Computed values

rocksalt strontium monotelluride, (110) facet, 7.0-Å-thick slab
functional: PW91
electron affinity χ: 2.78 eV
observed: SrTe (Fm-3m): electron affinity = 2.4 eV (temperature dependence of conductivity and thermionic emission)